DFT results

With DFT (PBEsol), we obtain for WC-type niobium nitride (-1% uniaxial strain parallel to [0001]) a lattice constant a of 2.935 Å, a lattice constant c of 2.822 Å, a density of 8.433 g/cm³, a mean distance to the nearest neighbour of 2.205 Å, a shortest distance from N to its first shell of neighbours of 2.205 Å and a longest distance from N to its first shell of neighbours of 2.205 Å. When unstrained NbN (P-6m2) is measured, a = 2.94, c = 2.79 Å (diffraction). When unstrained NbN (hexagonal) is measured, the density is 8.43 g/cm³.
Calculations on Si2CGe in Cm, #8 ((010) biaxial strain, ε = -2.4%) with DFT (PBE) yield a lattice constant a of 11.24 Å, a lattice constant b of 3.502 Å, a lattice constant c of 6.098 Å, a density of 3.951 g/cm³, a mean distance to the nearest neighbour of 2.017 Å and a shortest distance from C to its first shell of neighbours of 1.892 Å.